First-principles data

Crystal	Space group	System	lab value	Theory	Remark	Result
Rb₂K₂CdP₂ (rubidium potassium cadmium phosphide)	R-3m	-	-	DFT (PBEsol)	doubtful	mean electronic relative permittivity 5.077; mean lattice thermal conductivity at 300 K 0.773 W/(m K); lattice thermal conductivity across the c axis at 300 K 0.784 W/(m K); lattice thermal conductivity along the c axis at 300 K 0.752 W/(m K); mean lattice thermal conductivity at 300 K with a single isotope of each element 0.776 W/(m K); long-wavelength refractive index (mean over directions) 2.253
AlLuBr₄Cl₂	C2	-	-	GAM	-	mean electronic relative permittivity 3.287; long-wavelength refractive index (mean over directions) 1.813
Li₂LaLuTe₄ (lithium lanthanum lutetium telluride)	P2/m	-	-	DFT (PBEsol)	doubtful	mean electronic relative permittivity 8.996; long-wavelength refractive index (mean over directions) 2.999
Al₅P₂As₃	I-4m2	-2% biaxial strain in the (110) plane	-	DFT (PBEsol)	doubtful	mean electronic relative permittivity 8.976; long-wavelength refractive index (mean over directions) 2.996
Tl₂Se₅ (thallium selenide)	I4/m	-	-	DFT (PBEsol)	doubtful	mean electronic relative permittivity 15.48; long-wavelength refractive index (mean over directions) 3.935
NaRb2TlBr6	R-3	-	-	DFT (r2SCAN)	-	mean electronic relative permittivity 3.388; long-wavelength refractive index (mean over directions) 1.841
Cd₂SeS	Cmmm	-	Cd2SeS (alloy, P63mc): refractive index 2.35 (film, transmission)	DFT (r2SCAN)	-	mean electronic relative permittivity 5.613; long-wavelength refractive index (mean over directions) 2.369
SnPbHf2O6	R3m	-	-	DFT (LDA)	-	mean electronic relative permittivity 5.744; long-wavelength refractive index (mean over directions) 2.397; birefringence (extraordinary less ordinary index) -0.073
AgAuAs2O4	Pm	-	-	DFT (PBEsol)	-	mean electronic relative permittivity 7.254; long-wavelength refractive index (mean over directions) 2.693
KAgTl₂O₂ (potassium silver thallium oxide)	Cm	-	-	EV93	-	mean electronic relative permittivity 7.126; long-wavelength refractive index (mean over directions) 2.670
Al₂Ga₂BP₅	R3m	+1% biaxial strain in the (10-10) plane	-	DFT (PBEsol)	doubtful	mean electronic relative permittivity 9.823; long-wavelength refractive index (mean over directions) 3.134
YLu₂TaO₇ (yttrium lutetium tantalum oxide)	Cmcm	-	-	r2SCAN+D3(BJ)	-	mean electronic relative permittivity 4.329; long-wavelength refractive index (mean over directions) 2.080
Sn₂SeS₃	R-3m	+1.2% biaxial strain in the (0001) plane	-	DFT (r2SCAN)	doubtful	mean electronic relative permittivity 6.815; long-wavelength refractive index (mean over directions) 2.611
β-tellurium trioxide	-	+2% uniaxial strain along [0001]	-	DFT (PBEsol)	doubtful	mean electronic relative permittivity 5.444; long-wavelength refractive index (mean over directions) 2.333
K2Ag2ZrS4	C222	-	-	DFT (r2SCAN)	-	mean electronic relative permittivity 4.340; long-wavelength refractive index (mean over directions) 2.083
Ga3AlPAs3	Pmm2	+1.5% biaxial strain in the (001) plane	-	DFT (PBEsol)	doubtful	mean electronic relative permittivity 12.13; long-wavelength refractive index (mean over directions) 3.483